Compound & Space group & Functional & Volume per atom [A^3/atom] & measured \\
\hline
Ca2RhCu3 & R-3m & DFT (r2SCAN) & 16.8 & - \\
BeAl2SiN4 & Pc & r2SCAN+rVV10 & 9.3 & - \\
BaCa2Ti2H14 & I4/mmm & DFT (r2SCAN) & 9.7 & - \\
MgAs2 & I4_122 & r2SCAN+rVV10 & 23.9 & - \\
CaRuO4 & P-1 & DFT (r2SCAN) & 12.8 & - \\
CaAl2Si2-type BaMg2As2 & P-3m1 & hybrid DFT (HSE06) & 27.0 & - \\
Ag2PdO2 & Immm & DFT (r2SCAN) & 13.7 & volume 13.56 Å³/atom (diffraction) \\
FeBi2 & I4/mcm & DFT (r2SCAN) & 23.8 & - \\
ZrIrBi & F-43m & DFT (r2SCAN) & 22.3 & - \\
Ga2GeO5 & Pnnm & r2SCANh & 12.2 & - \\
O3-NaScO2 & - & revTPSS & 11.8 & volume 11.77 Å³/atom (diffraction) \\
Mn4Fe2Ga3 & I4/mmm & DFT (r2SCAN) & 13.6 & - \\